Si2GeSn (P-4m2) (-2% biaxial strain in the (001) plane) was studied in MS2, where its strain energy per atom equals 8.576 meV/atom and its avg. in-plane stress (+ = tension) equals -2.851 GPa.
Within GGA-PBEsol, C11b TaNi2 is found to have a formation energy from the elements of -0.35 eV atom⁻¹.
WMoS2Se2 (P-6m2) was studied in rev-vdW-DF2 (remark: without LO-TO splitting), where its top zone-centre optical mode equals 445 cm⁻¹.
NaSn3 (Pm-3m) (+1.2% uniaxial deformation along [001]) was studied in DFT-LDA (remark: doubtful), where its Fermi-surface average of vF equals 7.381 10⁵ m/s.
CuZrWO6 (P42nm) was studied in GGA-PBEsol, where its volume equals 11.5 Å^3/atom.
MnSnO4 (Cmmm) was studied in r²SCAN, where its highest spin magnetic moment among all atomic sites equals 2.832 μB.
ordered Mg0.25Zn0.75S (R-3m) was studied in GGA-PBE, where its volume equals 16.9 Å^3/atom.
Within r²SCAN, Cu6ZnBi (Pmm2) (-1% biaxial strain in the (010) plane) is found to have a volume of 13.9 Å^3/atom.
ZrTiO4 (I-4m2) was studied in rigid-ion Morse (force field) (remark: without LO-TO splitting), where its top zone-centre optical mode equals 939 cm⁻¹. Experiment gives ZrTiO4 (alloy, Pbcn) a highest zone-centre phonon of 799 cm⁻¹ (Raman spectroscopy).
Zn6Sb3BrCl2 (P31m) was studied in PBE+D3(BJ), where its density equals 4.554 g/cm3, its mean NN distance equals 2.591 Å, its unit-cell edge length a equals 7.602 Å, its c equals 6.618 Å and its mean distance d_avg of the 4 nearest atoms from the Sb site equals 2.555 Å.
Within PET-OMat-S+D3(BJ) (machine-learned potential), Li2ZrN2 (lithium zirconium nitride) (P-3m1) (-1.5% uniaxial deformation along [11-20]) is found to have a volume of 9.7 Å^3/atom.
Within HSEsol, alpha-PbO2-type stannic oxide (Pbcn) is found to have a calculated band gap of 2.95 eV. In the lab, SnO2 (Pbcn) shows a band gap of 3.74 eV (film, optical transmission).
Within GGA-PBE, PtO2 (platinum(IV) oxide) (Fm-3m) is found to have a volume of 10.7 Å^3/atom.
Within r²SCAN, ordered Hf0.5Zr0.5Se2 (P-4m2) is found to have a calculated band gap of 0.64 eV.
Ta4PI (P4mm) was studied in optB88-vdW (remark: doubtful), where its mean density of states in a window of roughly ±0.2 eV centred on EF equals 0.628 states/eV per atom.
Na4GeO3 (Cc) was studied in MACE-MPA-0 (machine-learned potential) (remark: without LO-TO splitting), where its top zone-centre optical mode equals 558 cm⁻¹.
Sn3N4 (tin(IV) nitride) (I-43d) was studied in PET-OMAD-S+D3(BJ) (machine-learned potential), where its VRH shear modulus G equals 25.29 GPa, its E_VRH equals 68.46 GPa, its C11 equals 82.60 GPa, its C12 equals 75.37 GPa, its C44 equals 67.95 GPa and its Hill-averaged Poisson ratio equals 0.353. As measured, Sn3N4 (γ, spinel, Fd-3m) has a shear modulus of 64 GPa (nanoindentation).
cubic barium titanium oxide (biaxial ε∥ = -1%, (111) plane) was studied in GGA-PBE, where its strain energy per atom equals 3.245 meV/atom and its avg. in-plane stress (+ = tension) equals -3.770 GPa.
Within PW91, MgCdZn2O4 (Cm) (+3% uniaxial deformation along [010]) is found to have a strain energy per atom of 3.193 meV/atom and a uniaxial stress (tension positive) of 2.502 GPa.
ordered PdGe0.25Si0.75 (Pm) was studied in optB86b-vdW, where its calculated band gap equals 0.00 eV.
Within PET-OMat-S (machine-learned potential), PbSnSSe (R3m) is found to have a formation energy from the elements of -0.49 eV atom⁻¹.
Within GGA-PBEsol, MoRu (P-6m2) (+2% uniaxial strain along [11-20]) is found to have a c of 4.386 Å, a density of 11.36 g/cm3, a mean NN distance of 2.707 Å, a shortest Mo–X distance (X in the first shell) of 2.707 Å, a largest Mo–ligand distance in the first coordination shell of 2.795 Å and an average strain perpendicular to the loading direction of -0.656 %.
CsLi2Sb (Fm-3m) was studied in MACE-MPA-0 (machine-learned potential), where its C11 equals 57.82 GPa, its C12 equals 10.47 GPa and its C44 equals -5.45 GPa.
SnReTe4 (P-6m2) was studied in rev-vdW-DF2, where its formation energy from the elements equals 0.14 eV atom⁻¹.
GeBiSbTe4 (I-4m2) was studied in r²SCAN, where its volume equals 32.6 Å^3/atom.
HfNb4N5 (I4/m) was studied in GGA-PBE, where its volume equals 11.0 Å^3/atom.
Within PET-OMat-S (machine-learned potential), CoIrNiAl (Pmmm) is found to have a bulk modulus B0 of 203 GPa.
Within GGA-PBEsol, chalcopyrite copper gallium selenide (remark: doubtful: the gap is so narrow that the bands may be crossed or inverted) is found to have a calculated band gap of 0.14 eV. In experiments on it, the band gap is 1.68 eV (chalcopyrite).
AlN (aluminium nitride) (Fm-3m) was studied in PET-OMAD-S (machine-learned potential), where its bulk modulus B0 equals 253 GPa. Measurements on it find a bulk modulus of 304 GPa (shock compression equation of state).
Within r²SCAN, CuPtSb (F-43m) is found to have a mean density of states in a window of roughly ±0.2 eV centred on EF of 0.437 states/eV per atom, a Fermi-surface average of vF of 9.314 10⁵ m/s, a VRH shear modulus G of 8.66 GPa, an E_VRH of 25.42 GPa, a C11 of 138.4 GPa and a C12 of 131.5 GPa.
Within GGA-PBEsol, GaAsS2Se2 (Pm) (remark: doubtful: it includes the strain energy of another functional's geometry) is found to have a formation energy from the elements of -0.14 eV atom⁻¹.
Sr2HfSnO6 (P4/mmm) was studied in SevenNet-0 (machine-learned potential), where its formation energy from the elements equals -2.82 eV atom⁻¹.